Calculated properties

According to revPBE0, monoclinic InAl3P2Sb2 (space group C2) has a calculated band-gap energy of 2.49 eV. According to rev-vdW-DF2, TaW4 (space group I4/mmm) has a calculated band-gap energy of 0.00 eV. At the r²SCAN+SOC level, tetragonal YTiS (space group P4/nmm) shows a calculated band-gap energy of 0.00 eV. At the HSE12s level, tetragonal Hf2WAu (space group P4/mmm) shows a calculated band-gap energy of 0.00 eV. According to r²SCAN+rVV10, rhombohedral Zr2SSeTe2 (space group R3m) has a calculated band-gap energy of 0.50 eV. At the PBE0 level, BaZrO3 (space group I4/mcm) (+3% shear strain between [110] and [001]) shows a calculated band-gap energy of 5.36 eV. In experiments on unstrained BaZrO3 (cubic perovskite, Pm-3m), the band gap is 4.74 eV (UV-visible transmittance). At the HISS+SOC level, tetragonal NbAs (niobium arsenide) (space group I41md) (biaxially strained by +2.4% in the (100) plane, cell otherwise fixed) shows a calculated band-gap energy of 0.00 eV. As measured, unstrained NbAs (I41md) has a band gap of 0 eV (metallic, no gap). According to MVS, tetragonal Zn2GeSiN4 (space group I-42m) (ε_[001] = -2%, uniaxial) has a calculated band-gap energy of 2.57 eV. According to DSH, rhombohedral Li2MgZnN2 (space group R3m) (+3% shear deformation between [11-20] and [1-100]) has a calculated band-gap energy of 3.10 eV. According to HSE06, monoclinic SrZn2F6 (space group C2/m) has a calculated band-gap energy of 6.85 eV. According to HSE06, orthorhombic TiSi3C4 (space group Amm2) (ε_[010] = +0.75%, uniaxial) has a calculated band-gap energy of 2.38 eV. According to HSE06, rhombohedral In6AlN6Sb (space group R3m) has a calculated band-gap energy of 0.00 eV.